First-principles data

formula	symmetry	system	method	remark	result	expt.
SrCu4As2	R-3m	-2% biaxial strain in the (0001) plane	r2SCAN	-	strain perpendicular to the (0001) plane 1.380 %	-
NiFe	No. 187	uniaxially strained by -1.6% along [1-100]	PBEsol	-	average Fermi velocity 3.334 10⁵ m/s; spin polarization around the Fermi energy -44.35 %; largest local magnetic moment (spin contribution) 2.396 μ_B; energy relative to the unstrained structure 1.965 meV/atom; uniaxial tensile stress (negative in compression) -3.326 GPa	unstrained NiFe (alloy, Fm-3m): ordered moment 2.6 μB (for Fe, neutron diffuse scattering)
HfSnS4	P3m1	-2% biaxial strain in the (0001) plane	PBE+D3(BJ)	-	cell length a 3.562 angstrom; cell length c 11.80 angstrom; calculated density 5.450 g/cc; mean nearest-neighbour (NN) spacing 2.542 angstrom; minimum distance from Hf to its nearest neighbors 2.532 angstrom; d_max from Hf to its first coordination shell 2.534 angstrom	-
AuCu5Sn6	No. 12	[100] axis strained by +1.5%, remaining dimensions unchanged	PBE	-	D(E) averaged from about 0.4 eV below to about 0.4 eV above E_F 0.365 states/eV per atom; energy relative to the unstrained structure 1.745 meV/atom; uniaxial tensile stress (negative in compression) 1.658 GPa	-
MnN (manganese mononitride)	No. 139	-	revPBE	-	D(E) averaged from about 0.4 eV below to about 0.4 eV above E_F 0.472 states/eV per atom; largest local magnetic moment (spin contribution) 2.943 μ_B	MnN (theta-MnN, tetragonally distorted NaCl type, I4/mmm): ordered moment 3.3 μB (for Mn, 300 K, neutron powder diffraction)
CuAlTe2	P3m1	-	PBEsol	-	min. optical phonon freq. at Γ (imag. as negative) 35.11 cm⁻¹	-
ZrPCl	P3m1	+2.4% biaxial strain in the (0001) plane	PET-OMAD-S+D3(BJ) (machine-learned potential)	-	min. optical phonon freq. at Γ (imag. as negative) 139.9 cm⁻¹	-
Mg3ZnO4	R-3m	-	r2SCAN	-	theoretical band-gap energy 4.08 eV	-
GaAl2BP4	No. 6	(001) plane strained biaxially by -2%	HSE06@PBE	-	theoretical band-gap energy 1.55 eV	-
AlSc4N5	I4/m	-	PBEsol	-	cell length a 6.947 angstrom; cell length c 4.429 angstrom; calculated density 4.301 g/cc; mean nearest-neighbour (NN) spacing 2.155 angstrom; minimum distance from Sc to its nearest neighbors 2.182 angstrom; d_max from Sc to its first coordination shell 2.264 angstrom	-
ordered WSe1.5Te0.5	-	sheet, +1.6% in-plane biaxial strain	RPBE	-	hole conductivity effective mass (directional harmonic mean) 0.429 m_e	-
BaSr2Ti3O9	No. 164	(0001) biaxial strain, ε_∥ = +1%, ε_⊥ = 0	r2SCAN	doubtful	hole conductivity effective mass (directional harmonic mean) 1.184 m_e	-
SbB2N3	No. 12	-	rev-vdW-DF2	-	hole conductivity effective mass (directional harmonic mean) 1.740 m_e	-
LiZnC12	No. 191	(11-20) biaxial strain, ε_∥ = +1.6%, ε_⊥ = 0	PBE	-	D(E) averaged from about 0.4 eV below to about 0.4 eV above E_F 0.134 states/eV per atom; energy relative to the unstrained structure 6.213 meV/atom; direction-averaged in-plane stress σ_ip (positive for tension) 4.473 GPa	-
2H-YCuO2	P63/mmc	at 9 GPa	GW (G0W0 from PBE)	-	theoretical minimum direct band gap 3.731 eV	-
Hf2CN	No. 166	uniaxially strained by +1% along [0001]	CHGNet 0.3.0 (machine-learned potential)	-	average volume per atom 12.1 Å^3/atom	-
CuCoNi2	No. 216	-	LDA (VWN)	-	theoretical band-gap energy 0.00 eV	-
ordered Hf0.25Ti0.75Si	No. 47	(010) plane strained biaxially by +1%	PBEsol	-	average volume per atom 14.9 Å^3/atom	-
Mn2Al2PbSi	No. 99	spin polarization neglected	LDA	-	cell length a 4.019 angstrom; cell length c 5.734 angstrom; calculated density 7.155 g/cc; mean nearest-neighbour (NN) spacing 2.452 angstrom	-
HfVH3	Cmcm	-	MACE-MPA-0 (machine-learned potential)	-	formation energy per atom -0.32 eV per atom	-
CdI2-type magnesium bromide	-	(0001) plane strained biaxially by +0.5%	r2SCAN	-	theoretical minimum direct band gap 5.022 eV	unstrained MgBr2 (P-3m1): band gap 8.2 eV
ordered Cd0.5Zn0.5	No. 187	-	PBE	-	D(E) averaged from about 0.2 eV below to about 0.2 eV above E_F 0.263 states/eV per atom; average Fermi velocity 12.67 10⁵ m/s	-
cinnabar-type cadmium telluride	No. 154	-	PBE	-	calculated density 6.176 g/cc; mean nearest-neighbour (NN) spacing 2.892 angstrom; cell length a 4.619 angstrom; cell length c 10.48 angstrom; mean distance between the cadmium site and the 2 closest atoms 2.892 angstrom	CdTe (cubic, F-43m): density 5.86 g/cm³
ordered Ge0.5Si2.5N4	No. 6	-	PET-OMat-S (machine-learned potential)	-	average volume per atom 10.9 Å^3/atom	-